Q: What does DFT (r2SCAN) give for cerium ruthenium phosphide (CeRu2P2) (I4/mmm, #139)?
A: The ρλ along the worst axis is 22.9 ×10⁻¹⁶ Ω m² and the transport spin polarization P_t is -43 %.

Task: estimate the DFT (r2SCAN) result for PdNi3TiHf2As4 (Pm, #6).
Answer: Pd 4d PDOS per atom integrated over occupied states 9.2, band center ε_4d − E_F of occupied Pd states -3.94 eV, As 4s PDOS per atom integrated over occupied states 1.5, band center ε_4s − E_F of occupied As states -12.41 eV, As 4p PDOS per atom integrated over occupied states 3.8 and band center ε_4p − E_F of occupied As states -4.54 eV

Q: What does DFT (r2SCAN) give for the Sm-Tl compound Sm2Tl (Pmmn, #59)?
A: The spectral reflectance R(λ) at 450 nm is 46 %, the spectral reflectance R(λ) at 550 nm is 50 %, the spectral reflectance R(λ) at 633 nm is 51 % and the spectral reflectance R(λ) at 650 nm is 51 %.

Q: What does DFT (r2SCAN) give for calcium platinum germanide (Ca2PtGe3) (P6/mmm, #191)?
A: The energy width ΔE of the hyperbolic window is 0.00 eV and the avg. Im ε_inter for λ from 800 to 2500 nm is 19.

Q: What does r²SCAN+rVV10 give for cesium sodium aluminum antimonide (CsNa2AlSb2) (Ibam, #72)?
A: The energy above the convex hull is 65 meV atom⁻¹, the crystal binding energy relative to isolated atoms is 2.57 eV per atom, the crystal density is 3.69 g/cm^3 and the energy of formation including the spin-orbit interaction is -0.503 eV per atom.

Task: estimate the r²SCAN+U result for VLi5O4F (Cc, #9).
Answer: CBM effective mass 6.00 m_e

Q: What does r²SCAN+rVV10 give for rubidium erbium yttrium sulfide (Rb3ErY2S6) (C2/m, #12)?
A: The ΔE(VB1–VB2) is 0.00 eV.

Task: estimate the DFT (r2SCAN) result for gold tin antimonide (Au4SnSb) (C2/m, #12).
Answer: spectral reflectance R(λ) at 450 nm 73 %, spectral reflectance R(λ) at 550 nm 79 %, spectral reflectance R(λ) at 633 nm 80 % and spectral reflectance R(λ) at 650 nm 80 %

Task: estimate the DFT (r2SCAN) result for lanthanum gold silicide (La6AuSi2) (Immm, #71).
Answer: D(E_F) 0.90 per eV per atom

Q: What does r²SCAN+U give for CrTaO4 (chromium tantalate) (P2/c, #13)?
A: The B_0 is 224 GPa.
As measured, CrTaO4 (alloy, P42/mnm) has a bulk modulus of 181 GPa.

Task: estimate the DFT (r2SCAN) result for the Y-Ag-Al compound Y3Ag4Al2 (C2/m, #12).
Answer: energy width ΔE of the hyperbolic window 0.00 eV and avg. Im ε_inter for λ from 800 to 2500 nm 41

Q: What does r²SCAN+rVV10 give for NH7F4 (R3c, #161)?
A: The shear modulus G is 7.7 GPa, the tensile modulus is 20.5 GPa, the transverse contraction ratio is 0.34, the crystal density is 1.66 g/cm^3, the bulk modulus B is 19.9 GPa and the universal elastic anisotropy index is 1.8.

Q: What does r²SCAN+rVV10 give for Ba6P3S (P21/c)?
A: The Ba–S nearest-neighbor distance is 3.06 Å and the Ba–P nearest-neighbor distance is 3.08 Å.

Task: estimate the r²SCAN shifted to the HSE06 gap result for Li4SrCaSi2O8 (Pbcm).
Answer: long-wavelength refractive index 1.66, ε_inf 2.74, index of refraction n for 589 nm light 1.67, Δn (long-wavelength limit) 0.002, Δn at 589 nm 0.002 and Abbe value 67

Q: What does DFT (r2SCAN) give for the La-Cu-Al compound La8Cu2Al (C2/m, #12)?
A: The interband contribution to ε_2 at 0.5 eV is 100, the interband contribution to ε_2 at 0.75 eV is 71, the interband contribution to ε_2 at 1 eV is 52, the interband contribution to ε_2 at 1.25 eV is 42, the interband contribution to ε_2 at 1.5 eV is 34 and the interband contribution to ε_2 at 2 eV is 23.

Task: estimate the DFT (r2SCAN) result for Sc3Zr3RhTe2 (P-62m).
Answer: energy width ΔE of the hyperbolic window 0.00 eV and avg. Im ε_inter for λ from 800 to 2500 nm 36